Computed values

crystal & symmetry & case & observed & method & calculated Eg [eV] \\
\hline
cubic Laves phase LaRu2 & - & - & band gap = 0 eV (a metal, no gap) & r2SCAN meta-GGA & 0.00 \\
Sr2AgHgSnBi & P3m1, no. 156 & - & - & r²SCAN+rVV10 & 0.00 \\
Bi2CoTe5 & P-3m1 & - & - & r²SCAN+rVV10 & 0.00 \\
W3Se2S14 & P1, no. 1 & - & - & r²SCAN+D4 & 1.22 \\
BaZnW2Te6 & C2/m & - & - & r2SCAN meta-GGA & 0.00 \\
Ba5SrAuScHf2Ti2O18 & Cm, no. 8 & - & - & HSE06 hybrid DFT & 3.07 \\
strontium lanthanum cobalt oxide Sr2LaCoO5 & P4/nmm, no. 129 & - & - & r²SCAN+U & 1.51 \\
silver scandium oxide Ag3ScO3 & P-1, no. 2 & - & - & r2SCAN meta-GGA & 0.11 \\
MgZr2CN2 & R3m & - & - & r2SCAN meta-GGA & 0.91 \\
zinc beryllium selenide ZnBe3Se4 & P-43m, no. 215 & - & - & HSE06 hybrid DFT & 3.56 \\
Ti3W2B4C3 & P-6m2, no. 187 & - & - & r2SCAN meta-GGA & 0.00 \\
Li2IrTeSe5 & P21/c & - & - & HSE06 hybrid DFT & 0.00 \\
Ba4Bi2O & I4mm & - & - & HSE06 hybrid DFT & 1.07 \\
NaLi3N & Fd-3m & - & - & HSE06 hybrid DFT & 0.00 \\
alpha-NiS & P63/mmc & - & band gap = 0.15 eV (hexagonal NiAs-type, low-temperature phase, single crystal, optical reflectivity) & HSE06 hybrid DFT & 2.16 \\
AgAu6Zn2Al & P4/mmm & - & - & HSE06 hybrid DFT & 0.00 \\
CaAg2S2 & I41/amd & - & - & r2SCAN meta-GGA & 2.22 \\
manganese iron oxide Mn4Fe6O15 & C2/c, no. 15 & - & - & HSE06 hybrid DFT & 2.35 \\
hafnium vanadium germanide Hf6V2Ge & P-6m2, no. 187 & non-spin-polarized & - & r2SCAN meta-GGA & 0.00 \\
Sn2WO4 & P42/mcm & - & - & r²SCAN+rVV10 & 0.00 \\
K3Na(SeS)(CO3) & P3, no. 143 & - & - & HSE06 hybrid DFT & 2.96 \\
Na14LaTcSi4O20 & I-4, no. 82 & - & - & an optimally tuned hybrid with spin-orbit coupling & 3.66 \\
LaFeO3 perovskite & Pnma, no. 62 & - & - & HSE06 hybrid DFT & 3.66 \\
BaTcSiO5 & Pnnm, no. 58 & - & - & HSE06 hybrid DFT & 2.98 \\